Calculated properties

| compound | space group | case | functional | remark | result | experimental value |
|---|---|---|---|---|---|---|
| CuPtAsSe2 | Cmc21 | - | r2SCAN | - | elastic shear modulus 43 GPa; Young's modulus E 113 GPa | - |
| NbNi9Sn2 | P4/mmm | interstitial S | r2SCAN | - | single-atom sulfur binding energy in the host -0.99 eV; relaxation volume of one S interstitial 18.0 Å³; Δμ_tot of the cell upon incorporation of a single S atom 0.00 Bohr magnetons | - |
| double perovskite La₂MgIrO₆ | - | V_O⁰ | PBEsol | - | net magnetic moment of the vacancy supercell relative to the pristine supercell 0.12 Bohr magnetons | - |
| Ta₃Te₄Se₂ | C2/m, No. 12 | scheme: MBD-FI, parts: layers | HSE06 without dispersion (on r²SCAN+rVV10's structures) | - | HSE06 interlayer binding energy without van der Waals correction 2.6 meV/Å² | - |
| C₆H₁₂O | Pc, No. 7 | vanadium at the C position | r²SCAN+rVV10, against HSE06's band edges | - | depth of the donor charge transition level from the CBM 4.50 eV; acceptor ionisation energy (EA − EV) 4.68 eV; depth ΔE of the deepest defect level from the closer of Ec and Ev 2.66 eV; defect PL peak position 3.70 eV; classical carrier capture barrier ΔEb 4.28 eV | - |
| Sc₂HfN₃ (scandium hafnium nitride) | P3̄m1, No. 164 | (101̄2)-oriented surface | the study of adsorption in HSE06 (starting from r²SCAN's structures) | - | H adsorption energy (HSE06) -0.33 eV; N adsorption energy (HSE06) 0.62 eV; E_ads(H) − E_ads(N) (HSE06) -0.95 eV | - |
| Cs8Cd8In7TiF48 | P-1 | - | r2SCAN | the magnetic order is undecided | magnetic moment per atom 0.01 μB per atom | - |
| Fe₂Co₂Ge (iron cobalt germanide) | R3̄m, No. 166 | - | r2SCAN | - | elastic shear modulus 103 GPa; Young's modulus E 264 GPa | - |
| alpha-Fe₂O₃ | - | - | r²SCAN+U | - | elastic shear modulus 93 GPa; Young's modulus E 243 GPa | shear modulus 91 GPa (hematite, 298 K, isotropic average), Young's modulus 228 GPa (298 K) |
| CdGa₄Sb₄Se | R3m, No. 160 | start: r²SCAN | G0W0 from r²SCAN | - | smallest direct quasiparticle gap from G0W0 on top of r2SCAN 0.62 eV; energy difference between the lowest direct and fundamental quasiparticle gaps (G₀W₀, r²SCAN starting point) 0.00 eV | - |
| diaspore (AlO(OH)) | Pnma, No. 62 | atoms: as cut | G0W0 from r²SCAN | - | calculated QP gap at the G0W0 level 9.30 eV | - |
| Bi₂SbTe₃ | P3̄m1, No. 164 | - | r²SCAN+D4 | - | ΔHf -0.22 eV atom⁻¹ | - |